Calculated properties

With Boltzmann equation in r2SCAN, we obtain for Be2CaN2 (I4/mcm) an off-diagonal share of the lattice thermal conductivity at room temperature from r2SCAN Boltzmann transport of 2.89 %, a lattice thermal conductivity anisotropy ratio κ_max/κ_min at room temperature (BTE, r2SCAN) of 2.44, a lattice thermal conductivity along the least conductive direction at room temperature (BTE, r2SCAN) of 7.93 W/mK, an average phonon linewidth-to-frequency ratio at room temperature from the Boltzmann transport equation with r2SCAN of 1.13 % and an isotropic average of the lattice thermal conductivity at room temperature at the r2SCAN level of 15.52 W/mK.

Calculations on zinc blende ZnTe with Boltzmann equation in r2SCAN yield an off-diagonal share of the lattice thermal conductivity at room temperature from r2SCAN Boltzmann transport of 0.66 %, a lattice thermal conductivity anisotropy ratio κ_max/κ_min at room temperature (BTE, r2SCAN) of 1.00, a lattice thermal conductivity along the least conductive direction at room temperature (BTE, r2SCAN) of 19.07 W/mK, an average phonon linewidth-to-frequency ratio at room temperature from the Boltzmann transport equation with r2SCAN of 1.01 % and an isotropic average of the lattice thermal conductivity at room temperature at the r2SCAN level of 19.1 W/mK. Experimentally, it has a thermal conductivity of 18 W/(m K) (300 K).

Calculations on AgGaSe4Zn2 (I-42m) with Boltzmann equation in r2SCAN yield an off-diagonal share of the lattice thermal conductivity at room temperature from r2SCAN Boltzmann transport of 4.00 %, a lattice thermal conductivity anisotropy ratio κ_max/κ_min at room temperature (BTE, r2SCAN) of 1.07, a lattice thermal conductivity along the least conductive direction at room temperature (BTE, r2SCAN) of 2.80 W/mK, an average phonon linewidth-to-frequency ratio at room temperature from the Boltzmann transport equation with r2SCAN of 2.10 % and an isotropic average of the lattice thermal conductivity at room temperature at the r2SCAN level of 2.93 W/mK.

With Boltzmann equation in r2SCAN, we obtain for chalcopyrite copper aluminum selenide an off-diagonal share of the lattice thermal conductivity at room temperature from r2SCAN Boltzmann transport of 1.96 %, a lattice thermal conductivity anisotropy ratio κ_max/κ_min at room temperature (BTE, r2SCAN) of 1.09, a lattice thermal conductivity along the least conductive direction at room temperature (BTE, r2SCAN) of 5.56 W/mK, a mean fractional phonon linewidth ⟨Γ/ω⟩ at room temperature from r²SCAN of 1.7 % and an isotropic average of the lattice thermal conductivity at room temperature at the r2SCAN level of 5.72 W/mK.

With Boltzmann equation in r2SCAN+rVV10, we obtain for AlCdSbTe (R3m) an off-diagonal share of the lattice thermal conductivity at room temperature from r2SCAN Boltzmann transport of 0.49 %, a lattice thermal conductivity anisotropy ratio κ_max/κ_min at room temperature (BTE, r2SCAN) of 1.38, a lattice thermal conductivity along the least conductive direction at room temperature (BTE, r2SCAN) of 6.57 W/mK, an average phonon linewidth-to-frequency ratio at room temperature from the Boltzmann transport equation with r2SCAN of 0.99 % and a lattice thermal conductivity (κ_xx + κ_yy + κ_zz)/3 at room temperature (r2SCAN, BTE) of 8.25 W/mK.

Calculations on CdMg2Se4Zn (I-42m) with Boltzmann equation in r2SCAN+rVV10 yield an off-diagonal share of the lattice thermal conductivity at room temperature from r2SCAN Boltzmann transport of 1.30 %, a lattice thermal conductivity anisotropy ratio κ_max/κ_min at room temperature (BTE, r2SCAN) of 1.21, a lattice thermal conductivity along the least conductive direction at room temperature (BTE, r2SCAN) of 6.27 W/mK, an average phonon linewidth-to-frequency ratio at room temperature from the Boltzmann transport equation with r2SCAN of 0.92 % and a lattice thermal conductivity (κ_xx + κ_yy + κ_zz)/3 at room temperature (r2SCAN, BTE) of 7.16 W/mK.

Calculations on CdInPSe (R3m) with Boltzmann equation in r2SCAN+rVV10 yield an off-diagonal share of the lattice thermal conductivity at room temperature from r2SCAN Boltzmann transport of 0.55 %, a ratio of the largest to the smallest principal lattice thermal conductivity at room temperature in r2SCAN with van der Waals interactions of 1.17, a lattice thermal conductivity along the least conductive direction at room temperature (dispersion-corrected r2SCAN) of 8.70 W/mK, a mean relative phonon linewidth at room temperature (dispersion-corrected r2SCAN) of 1.5 % and a lattice thermal conductivity (κ_xx + κ_yy + κ_zz)/3 at room temperature (r2SCAN, BTE) of 9.67 W/mK.

With Boltzmann equation in r2SCAN+rVV10, we obtain for PbSb2Te4 (R-3m) an off-diagonal share of the lattice thermal conductivity at room temperature from r2SCAN Boltzmann transport of 18.53 %, a lattice thermal conductivity anisotropy ratio κ_max/κ_min at room temperature (BTE, r2SCAN) of 2.35, a lattice thermal conductivity along the least conductive direction at room temperature (BTE, r2SCAN) of 0.56 W/mK, an average phonon linewidth-to-frequency ratio at room temperature from the Boltzmann transport equation with r2SCAN of 3.89 % and a lattice thermal conductivity (κ_xx + κ_yy + κ_zz)/3 at room temperature (r2SCAN, BTE) of 1.06 W/mK.

With Boltzmann equation in r2SCAN+rVV10, we obtain for iron diindium tetrasulfide (P-3m1) an off-diagonal share of the lattice thermal conductivity at room temperature from r2SCAN Boltzmann transport of 2.82 % and a mean relative phonon linewidth at room temperature (dispersion-corrected r2SCAN) of 2.9 %.

With Boltzmann equation in r2SCAN, we obtain for perovskite MnVO3 (Pnma) an off-diagonal share of the lattice thermal conductivity at room temperature from r2SCAN Boltzmann transport of 20.80 % and an average phonon linewidth-to-frequency ratio at room temperature from the Boltzmann transport equation with r2SCAN of 3.46 %.

Calculations on YAG (yttrium aluminium garnet) (Ia-3d) with Boltzmann equation in r2SCAN yield an off-diagonal share of the lattice thermal conductivity at room temperature from r2SCAN Boltzmann transport of 11.40 %, a lattice thermal conductivity anisotropy ratio κ_max/κ_min at room temperature (BTE, r2SCAN) of 1.00, a lattice thermal conductivity along the least conductive direction at room temperature (BTE, r2SCAN) of 9.63 W/mK, an average phonon linewidth-to-frequency ratio at room temperature from the Boltzmann transport equation with r2SCAN of 1.25 % and an isotropic average of the lattice thermal conductivity at room temperature at the r2SCAN level of 9.63 W/mK. Measurements on it find a thermal conductivity of 0.105 W/(cm K) (ceramic, 293 K, laser flash).

With Boltzmann equation in r2SCAN, we obtain for PbAs2O6 (P-31m) an off-diagonal share of the lattice thermal conductivity at room temperature from r2SCAN Boltzmann transport of 2.87 %, a lattice thermal conductivity anisotropy ratio κ_max/κ_min at room temperature (BTE, r2SCAN) of 2.93, a lattice thermal conductivity along the least conductive direction at room temperature (BTE, r2SCAN) of 3.54 W/mK, an average phonon linewidth-to-frequency ratio at room temperature from the Boltzmann transport equation with r2SCAN of 1.24 % and an isotropic average of the lattice thermal conductivity at room temperature at the r2SCAN level of 8.09 W/mK.